Formula, Symmetry, System, experimental value, Theory, Remark, Result
GeO₂ (germanium dioxide), No. 119, -, -, HISS, -, highest phonon frequency at q = 0 for the cell used in the calculation 1039 1/cm
BaCaScNbO6, F-43m, -, -, PBEsol, -, average high-frequency dielectric constant 5.135; directionally averaged long-wavelength refractive index 2.266; birefringence Δn (ne − no) 0.000
AgZn₂Ga, No. 160, +2.25% shear strain between [1-100] and [11-20], -, PET-MAD-S 1.6 (machine-learned potential), -, elastic strain energy 0.388 meV/atom; shearing stress (τ) 0.340 GPa
AgIn3P2Te2, P-4m2, -, -, GAM, -, isotropic shear modulus μ (Hill approximation) 18.84 GPa; Young's modulus (Voigt–Reuss–Hill average) 48.74 GPa; single-crystal elastic constant C11 71.15 GPa; single-crystal elastic constant C12 17.50 GPa; single-crystal elastic constant C13 29.62 GPa; single-crystal elastic constant C33 58.48 GPa
Sc₆As₂PSe₃, No. 12, +1.2% uniaxial strain along [100], -, r2SCAN, -, lowest zone-center optical phonon frequency (negative if imaginary) 98.98 1/cm
SnSi₅C₆, No. 21, -, -, PBEsol, -, directionally averaged long-wavelength refractive index 2.771
Ca₂PF, No. 59, +1% biaxial strain in the (001) plane, -, HSE06, without LO-TO splitting, highest optical phonon frequency at Γ 329 1/cm
NbTiSi₂, No. 38, -, -, r2SCAN, -, electron-phonon coupling strength λ 0.467; 300 K electron mean free path 5.126 nm
Mg₃ZnO₄, No. 12, -, -, RPA@r²SCAN, -, formation energy from the elements -2.71 eV atom⁻¹
zinc-blende indium phosphide, -, +3.6% shear strain between [110] and [001], unstrained InP (F-43m): band gap 1.42 eV (Varshni fit to 0 K), PBEsol, -, computed electronic band gap 0.44 eV
TaGeSi, No. 123, -, -, r2SCAN, -, mean atomic volume 15.3 Å^3/atom
As4Se5, P21/m, -, -, rVV10, -, calculated density 4.539 g/cm3; average nearest-neighbor distance 2.459 Å; unit-cell edge length a 7.564 Å; lattice constant b 8.170 Å; cell parameter along the c axis 8.375 Å; angle between the a and c axes of the conventional cell 101.0 °
BaCdB₂O₅, No. 5, -, -, r2SCAN, -, lowest zone-center optical phonon frequency (negative if imaginary) 51.44 1/cm; average high-frequency dielectric constant 3.004; directionally averaged long-wavelength refractive index 1.733
PbSi₃CGe₃, No. 25, -, -, PET-MAD-S 1.6 (machine-learned potential), without LO-TO splitting, highest optical phonon frequency at Γ 752 1/cm
CsSrBiBr₆, No. 149, -, -, HSE06+BSE, -, exciton binding energy (lowest direct state) 1.279 eV; EX (lowest bright state) 3.225 eV; n at 589 nm including e–h interaction 2.055
Mg₃CdTe₄, No. 215, -0.5% uniaxial strain along [111], "Mg3CdTe4 (alloy, F-43m): band gap 2.8 eV (film)", DD-r²SCANH, -, computed minimum direct energy gap 3.175 eV
YRh₃Ga₂, No. 191, -, -, HSE06, -, lowest zone-center optical phonon frequency (negative if imaginary) -27.91 1/cm
VGeO₄, No. 82, -3% uniaxial strain along [001], -, HSE06, -, lowest zone-center optical phonon frequency (negative if imaginary) 130.3 1/cm
Sc₃Pt₂Zn, No. 123, -, -, HSE06, -, single-crystal elastic constant C44 61.88 GPa; Hill-averaged Poisson ratio 0.288; polycrystalline longitudinal sound velocity 4.562 km/s; transverse acoustic velocity vT in polycrystalline form 2.491 km/s; θD from elastic constants 315.1 K
CaMg2S3, Immm, -, -, r²SCAN+D4, -, formation energy from the elements -1.96 eV atom⁻¹
RbTe, No. 55, -, -, revPBE0, -, computed minimum direct energy gap 2.459 eV
Pd₂InHf, No. 123, -, "Pd2InHf (Heusler, Fm-3m): band gap 0 eV (a metal, no gap)", PBEsol, -, computed electronic band gap 0.00 eV
K3ScCl6, R-3, "+2.4% uniaxial strain along [0001], other dimensions held", -, MACE-MPA-0 (machine-learned potential), -, elastic strain energy 1.195 meV/atom; axial stress under uniaxial loading (tensile positive) 0.496 GPa
ZrRuFeSn, F-43m, +1.6% uniaxial strain along [110], -, HSE06, -, computed minimum direct energy gap 1.183 eV
SnTi₂O, No. 65, -, -, LAK, -, formation energy from the elements -1.20 eV atom⁻¹
Sc6PtAl2, P-62m, -, -, PET-OMAD-S (machine-learned potential), -, lowest zone-center optical phonon frequency (negative if imaginary) 81.07 1/cm
BaSe₂Te, No. 9, -, -, HSE06, doubtful: it relaxed to a cell whose proportions differ from the given one's by over 8%, computed minimum direct energy gap 2.462 eV; hole effective mass (harmonic mean over directions) 0.775 m_0; isotropic shear modulus μ (Hill approximation) 7.98 GPa; Young's modulus (Voigt–Reuss–Hill average) 20.84 GPa; Hill-averaged Poisson ratio 0.306; polycrystalline longitudinal sound velocity 2.501 km/s
Ga₂Al₄PNAs₄, No. 8, +1.5% shear strain between [001] and [010], -, r2SCAN, -, elastic strain energy 0.804 meV/atom; shearing stress (τ) 0.860 GPa
SrPdF₆, No. 166, -, -, PET-MAD-S 1.6+D3(BJ) (machine-learned potential), -, formation energy from the elements -2.60 eV atom⁻¹
NbPt₂Cu, No. 47, -, -, HSE06, -, computed electronic band gap 0.00 eV
K₃BrCl₂F₆, No. 12, -, -, PET-MAD-S 1.6 (machine-learned potential), -, mean atomic volume 23.4 Å^3/atom
Cu2BeSiS3Se, Cm, -, -, WC, doubtful: it includes the strain energy of another functional's geometry, formation energy from the elements -0.57 eV atom⁻¹